Computed values

α-quartz SiO₂ by DFT-PBE -> stiffness matrix element C33 99.66 GPa, stiffness matrix element C44 58.09 GPa, Poisson's ratio νH in the Hill approximation 0.073, aggregate compressional wave velocity VP 6.113 km s⁻¹, polycrystalline shear wave velocity 4.149 km s⁻¹, θD from elastic constants 573.0 K; vs experiment: C33 = 105.75 GPa (quartz, trigonal, single crystal, 298 K), C44 = 57.8 GPa (quartz, single crystal), Poisson's ratio = 0.084 (single crystal, Hill average of measured single-crystal constants), longitudinal speed of sound = 5740 m/s (quartz, piezoelectric transducer plate), transverse speed of sound = 4.09 km/s (295 K, Voigt-Reuss-Hill average of measured elastic constants), Debye temperature = 572 K (α, calorimetric, from low-temperature specific heat)
NbSn3S6Se2 (Cm) by DFT-PBEsol (remark: doubtful) -> N(E) within ~0.4 eV of EF 0.279 states/eV per atom
rhombohedral Hf1 O6 Sn1 Zn2 (R3) by DFT-PBE -> calculated Eg 2.75 eV
tetragonal ordered MnS₀.₅Se₀.₅ (P4mm) by PET-OMat-S (machine-learned potential) (remark: doubtful: it includes the strain energy of another functional's geometry) -> formation enthalpy -0.45 eV atom⁻¹
MgRh6P4 (P-6m2) by DFT (LDA) -> N(E) within ~0.4 eV of EF 0.450 states/eV per atom
TaP (P-6m2) by DFT-PBE -> stiffness matrix element C13 157.3 GPa, stiffness matrix element C33 420.0 GPa, stiffness matrix element C44 198.3 GPa
NaVS2 (C2/m), +1.5% biaxial strain in the (001) plane by DFT (r2SCAN) (remark: doubtful: the cells may be in different spin or electronic states, so their differences needn't come from the stated change) -> maximum spin magnetic moment on a single atom 1.764 Bohr magnetons
SnGe2Sb2Se6 (R3m) by optB88-vdW -> formation enthalpy -0.28 eV atom⁻¹
monoclinic Hf1 O4 Sn1 (P2/c), -1.2% (010) biaxial strain by DFT-PBE -> strain energy per atom 2.382 meV/atom, average in-plane normal stress (+ tensile, − compressive) -2.090 GPa
rhombohedral ordered Ga₀.₅Al₀.₅N (R3m), ordered R3m structure with 25% unlike-atom pairs by PBEsol0 -> calculated Eg 4.39 eV
tetragonal Al2 Hf1 O6 Sr1 (P4/mmm), P = 6 GPa by DFT-PBE -> lowest optical phonon frequency at Γ (imaginary shown as negative) -212.6 1/cm
HfZrGe2O8 (P2) by mBJ -> reciprocal of the direction-averaged inverse hole effective mass 1.971 m0
Ag6GeCrS8 (Pm) by hybrid DFT (HSE06) -> calculated Eg 0.73 eV
rhombohedral Co3 Fe2 Pd3 (R-3m) by SevenNet-0 (machine-learned potential) (remark: without LO-TO splitting) -> maximum zone-center phonon frequency (no LO-TO splitting) 228 1/cm
NbSe2, sheet, +2.4% biaxial strain in its plane by DFT-PBEsol -> lowest optical phonon frequency at Γ (imaginary shown as negative) 124.5 1/cm
monoclinic Ge3 Pb1 Sn4 (Pm), shear strain of +2.25% between the [010] and [001] directions by GFN1-xTB (tight binding) -> strain energy per atom 0.662 meV/atom, shear stress σs 0.281 GPa
tetragonal Ga1 Li1 Mg6 O8 (P4/mmm), -2% axial strain in the [110] direction by vdW-DF-cx -> reciprocal of the direction-averaged inverse hole effective mass 1.367 m0
orthorhombic O4 Si1 Te1 (Cmmm), constrained to the TeGeO₄ lattice by DFT-PBEsol -> ⟨dNN⟩ 1.918 Å, average Si-site bond length (6 nearest neighbors) 1.892 Å
rhombohedral Al1 As6 Ga7 P2 (R3) by HSEsol -> calculated Eg 0.25 eV
monoclinic Cd3 Ga2 O8 Sn1 (Cm) by MACE-MPA-0 (machine-learned potential) -> isotropic shear modulus μ (Hill approximation) 35.95 GPa, Young's modulus (Voigt–Reuss–Hill average) 98.81 GPa, Poisson's ratio νH in the Hill approximation 0.374, aggregate compressional wave velocity VP 5.281 km s⁻¹, polycrystalline shear wave velocity 2.366 km s⁻¹, θD from elastic constants 334.9 K
tetragonal Cu1 La1 Nd1 O4 (I4mm) by MACE-MPA-0 (machine-learned potential) -> cell volume per atom 14.3 A^3/atom
trigonal Al7 Co2 Cu4 Ni2 (P3m1), -2.4% (0001) biaxial strain by DFT-PBE -> lattice parameter a 3.953 Å, c lattice constant 15.20 Å, ρ 5.475 g/cm3, ⟨dNN⟩ 2.423 Å, shortest Al–neighbor distance in the first coordination shell 2.411 Å, largest Al–ligand distance in the first coordination shell 2.945 Å
Ga3PAs2 (Cm) by GFN1-xTB (tight binding) -> cell volume per atom 23.5 A^3/atom
tetragonal Mn1 O6 Sr2 Zr1 (P4/mmm) by PW91 (remark: not the ground state; doubtful: it includes the strain energy of another functional's geometry) -> formation enthalpy -2.91 eV atom⁻¹
tetragonal Ag1 C2 Zn1 Zr1 (I-4m2) by DFT (r2SCAN) -> lowest optical phonon frequency at Γ (imaginary shown as negative) 30.82 1/cm
monoclinic C1 Hf4 P5 Zr2 (Cm) by DFT (r2SCAN) -> ρ 8.586 g/cm3, ⟨dNN⟩ 2.487 Å, lattice parameter a 18.89 Å, b 3.612 Å, c lattice constant 6.381 Å, β angle of the conventional unit cell 109.2 deg
orthorhombic Mo1 Nb1 S8 W2 (Pmm2), +3% (010) biaxial strain by DFT (LDA) -> N(E) within ~0.4 eV of EF 0.227 states/eV per atom, strain energy per atom 26.77 meV/atom, average in-plane normal stress (+ tensile, − compressive) 7.938 GPa
tetragonal Hf1 O3 Sn1 (I4/m) by HSE06@PBE -> calculated Eg 2.41 eV
monoclinic Ba4 Fe1 Ni1 O8 (Pc) by r²SCAN+rVV10 -> calculated Eg 0.00 eV
monoclinic Cu1 F1 I2 V1 (P2/m) by LAK (remark: doubtful: it includes the strain energy of another functional's geometry) -> formation enthalpy -1.21 eV atom⁻¹
C14 NbCo₂ (P6₃/mmc) by PW91 -> N(E) within ~0.4 eV of EF 1.532 states/eV per atom, spin polarisation in the vicinity of the Fermi level -7.51 %, maximum spin magnetic moment on a single atom 0.779 Bohr magnetons
rhombohedral ordered In₀.₂Al₀.₈Sb (R3m) by DFT (LDA) -> formation enthalpy -0.17 eV atom⁻¹